[DFT-PBE] Pb3Se2Te (space group C2/m), ordered C2/m structure: lattice parameter a = 7.745 Å, b = 13.43 Å, unit-cell edge length c = 7.747 Å, density = 7.937 g/cc, average distance from each atom to its closest neighbor = 3.120 Å, lattice parameter β (conventional cell) = 109.5 °
[DFT (LDA)] FeCoPtNi (space group Pmmm), biaxial ε∥ = +1.6%, (010) plane: net magnetization = 1.36 μB/atom [expt.: unstrained Fe0.25Co0.25Ni0.25Pt0.25 (alloy, Fm-3m): saturation moment per atom 1.456 μB (50 K, isothermal magnetization curve)]
[LAK] Zr3GeO8 (space group Pmmm), +2% axial strain in the [010] direction: me* = 0.38 m_0
[WC] Hf2TaNbN4 (space group P-6m2) (remark: doubtful: it includes the strain energy of another functional's geometry): ΔHf = -1.53 eV atom⁻¹